Simulation summary

| compound | space group | system | measured | functional | remark | result |
|---|---|---|---|---|---|---|
| tantalum germanide (TaGe) | F-43m | - | - | r2SCAN meta-GGA | - | formation energy 0.97 eV/atom |
| CS14 | R-3m | - | volume = 25.30 Å³/atom (diffraction) | DFT-LDA | - | volume 22.5 A^3/atom |
| InAl3NAs3 | Pmm2 | - | - | DFT (PBEsol) | - | Hill-averaged shear modulus GH 38.80 GPa; VRH-averaged elastic modulus E 100.6 GPa; Poisson's ratio νH in the Hill approximation 0.297; empirical Vickers hardness estimate 5.859 GPa; longitudinal wave velocity of the polycrystalline aggregate 5.439 km/s |
| CaCuO2 | Cmmm | - | - | HSE06 hybrid DFT | - | formation energy -1.66 eV/atom |
| AuSbO2 | R-3m | - | - | MACE-MPA-0 (machine-learned potential) | - | min. optical phonon freq. at Γ (imag. as negative) -104.3 1/cm |
| C10HgMn2O10 | P-1 | - | a = 6.325 Å (single crystal, single-crystal X-ray diffraction, on the paper's own axes) | r2SCAN+rVV10 | - | cell parameter a 6.092 angstrom; lattice parameter b 6.117 angstrom; c-axis lattice parameter 9.242 angstrom; density ρ 2.894 g/cm3; mean NN distance 1.267 angstrom; shortest O nearest-neighbour distance 1.144 angstrom |
| ordered ScIn0.5Ga0.5O3 | R3 | - | - | DFT (PBEsol) | - | volume 11.4 A^3/atom |
| PtTiGeSi | P4mm | - | - | DFT (PBEsol) | without LO-TO splitting | highest optical phonon frequency at Γ 323 1/cm |
| rubidium rhodium hydride (Rb3RhH6) | Fm-3m | - | - | HSE06 hybrid DFT | - | cell parameter a 8.724 angstrom; density ρ 3.654 g/cm3; mean NN distance 2.061 angstrom; shortest Rh nearest-neighbour distance 1.665 angstrom; longest Rh bond length in the first coordination shell 1.665 angstrom |
| Fe-Mo compound FeMo | Pm-3m | - | - | r2SCAN meta-GGA | - | electronic DOS in a window of about ±0.2 eV centered on the Fermi energy 0.719 states/eV per atom; average vF 4.461 10⁵ m/s; spin polarization near EF 22.47 %; max. atomic spin moment ms 2.575 μ_B |
| Co-Cu compound CoCu3 | Pm-3m | - | - | r2SCAN meta-GGA | - | electronic DOS in a window of about ±0.2 eV centered on the Fermi energy 0.429 states/eV per atom; average vF 5.102 10⁵ m/s; spin polarization near EF -40.97 %; Hill-averaged shear modulus GH 63.07 GPa; VRH-averaged elastic modulus E 167.3 GPa; elastic stiffness constant C11 207.8 GPa |
| NbMo2Se4Te2 | P-6m2 | - | - | PBEsol+SOC | - | net spin moment 0.07 μB/atom |
| barium vanadium tin oxide (BaV2SnO6) | P4/mmm | - | - | r2SCAN+rVV10 | - | electronic DOS in a window of about ±0.2 eV centered on the Fermi energy 0.302 states/eV per atom; spin polarization near EF 99.73 %; max. atomic spin moment ms 1.081 μ_B |
| Cr-Pt-Zn compound CrPt12Zn3 | P4/mmm | -0.5% isotropic strain within the (001) plane | - | LDA (VWN) | - | electronic DOS in a window of about ±0.4 eV centered on the Fermi energy 0.844 states/eV per atom; spin polarization near EF 17.01 %; max. atomic spin moment ms 2.187 μ_B |
| Sc6TeSe4 | C2/m | - | - | r2SCAN+rVV10 | - | formation energy -1.55 eV/atom |
| Zn2AsN3 | Cmc2_1 | - | - | MACE-MPA-0 (machine-learned potential) | - | Hill-averaged shear modulus GH 68.20 GPa; VRH-averaged elastic modulus E 175.3 GPa; Poisson's ratio νH in the Hill approximation 0.285; longitudinal wave velocity of the polycrystalline aggregate 6.311 km/s; polycrystalline transverse sound velocity 3.459 km/s; Debye temperature from elastic constants 501.1 K |